1. Cu2HgSiSeS2Te [Cm], -0.5% uniaxial strain along [100]: TPSSh calculated E_g^dir 1.032 eV
2. YAgSeS [P3m1], +1% biaxial strain in the (0001) plane: HSE calculated E_g^dir 2.640 eV
3. HgCd3SeTe3 [P3m1]: HSE calculated E_g^dir 0.726 eV
4. Pt3TeS5 [Cm], -1.5% uniaxial strain along [010]: r2SCAN+D3(BJ) (remark: doubtful: the gap is so narrow that the bands may be crossed or inverted) calculated E_g^dir 0.152 eV
5. Sc5AgS8 [F-43m]: GGA-PBEsol calculated E_g^dir 1.291 eV
6. MgCdZnSe3 [R3m]: HSE calculated E_g^dir 2.119 eV
7. MgTiF6 (magnesium fluorotitanate) [Fm-3m]: GGA-PBEsol calculated E_g^dir 4.638 eV
8. Ba2ScBiO6 [R-3]: SCAN0 (remark: doubtful) calculated E_g^dir 4.892 eV
9. RbZnSb [P63/mmc]: GGA-PBEsol calculated E_g^dir 0.516 eV
10. MgHgS2 [Pmc21]: PBEsol+D3(BJ) calculated E_g^dir 1.192 eV
11. Ge3P4 [P-43m], on the lattice of Si3P4: HSEsol calculated E_g^dir 0.504 eV
12. Li2ZrO3 (lithium metazirconate) [Cmmm]: GGA-PBEsol calculated E_g^dir 4.132 eV; vs measured: Li2ZrO3 (C2/c): smallest direct gap 5.5 eV (powder, UV-vis diffuse reflectance)
13. La2Br4ICl [Amm2], at 2 GPa: HSE calculated E_g^dir 3.305 eV
14. cubic yttrium(III) oxide [Ia-3]: HSE calculated E_g^dir 5.716 eV; vs measured: band gap 5.6 eV (approximate value)
15. tetragonal barium dioxide [I4/mmm], -3% uniaxial strain along [100]: DD-r2SCANH calculated E_g^dir 5.133 eV
16. alpha-lithia, -3% biaxial strain in the (110) plane: DD-r2SCANH calculated E_g^dir 9.480 eV
17. HfSnS4 [P3m1], +1.5% biaxial strain in the (0001) plane: mBEEF calculated E_g^dir 2.218 eV
18. Ga7NAs6 [R3]: r2SCAN+D3(BJ)-ATM calculated E_g^dir 0.751 eV
19. Zn2In2O5 [R3m]: mBJ calculated E_g^dir 2.518 eV
20. Cd4MgZnSe5Te [Cm]: HSE calculated E_g^dir 1.654 eV
21. InGa3PSb2As [Pmm2], -1% uniaxial strain along [001]: M06-SX calculated E_g^dir 0.594 eV
22. AuCl (gold monochloride) [I41/amd]: HSE06@PBE calculated E_g^dir 2.357 eV
23. Cu2ZnCl4 [I-42m]: WC calculated E_g^dir 1.320 eV
24. Cd2Hg2ZnS5 [R3m], -1.5% biaxial strain in the (0001) plane: HSE calculated E_g^dir 1.150 eV, energy relative to the unstrained structure 3.570 meV atom⁻¹, average in-plane stress (σ_xx + σ_yy)/2 (tensile > 0) -1.562 GPa
25. CuSi2P3 [Imm2], at 9 GPa: PBE0 calculated E_g^dir 0.842 eV
26. CaMgGe [F-43m]: HSE calculated E_g^dir 1.734 eV
27. Tl2O2ClI [Pmm2], +2.4% biaxial strain in the (001) plane: r²SCAN (remark: doubtful: the gap is so narrow that the bands may be crossed or inverted) calculated E_g^dir 0.286 eV
28. zinc blende strontia: r2SCANh calculated E_g^dir 4.469 eV; vs measured: SrO (phase not stated): smallest direct gap 5.79 eV (2 K, at X)
29. BeCdSe2 [Cm], -1.5% biaxial strain in the (010) plane: GGA-PBEsol calculated E_g^dir 1.659 eV
30. CdSnO3 [P21/m], -1.5% uniaxial strain along [010]: HSE calculated E_g^dir 2.438 eV; vs measured: unstrained CdSnO3 (Pnma): band gap 3.0 eV (powder)
31. solid hydrogen peroxide (HO) [P41212], +1.6% biaxial strain in the (110) plane: r2SCAN+D3(BJ) calculated E_g^dir 5.471 eV
32. Au2InAlTe4 [I-4]: HSE calculated E_g^dir 0.578 eV, harmonic average of the effective mass of holes over crystal directions 0.142 m_0